First-principles data

## Ti₃VO₆ (space group R3, #146)
TASK results
magnetization M: 0.10 μB/atom

## MnPt7 (space group Fm-3m)
WC results
remark: not the ground state
magnetization M: 0.63 μB/atom

## NiO (nickel oxide) (space group R3̄m, #166), -2.25% uniaxial strain along [11-20]
WC+U results
magnetization M: 0.00 μB/atom

## Cu₂InMnSe₄ (space group I4̄2m, #121)
LDA results
magnetization M: 0.50 μB/atom

## VGeO₄ (space group I4̄, #82), -1% uniaxial strain along [001]
HISS results
magnetization M: 0.17 μB/atom

## Au₂CrO₂ (space group P3̄m1, #164), +1% biaxial strain in the (0001) plane
HISS results
remark: doubtful: the k-mesh, or the interpolation on it, may be too coarse
magnetization M: 0.60 μB/atom

## HgMn₃S₂Te₂ (space group R3m, #160), on the lattice of HgZn3S2Te2
optB88-vdW results
magnetization M: 1.78 μB/atom

## HfCo₂Ga (space group Fm3̄m, #225), -3% uniaxial strain along [111], other dimensions held
AM05 results
magnetization M: 0.22 μB/atom
measured: unstrained HfCo2Ga (Fm-3m): saturation moment per atom = 0.15 μB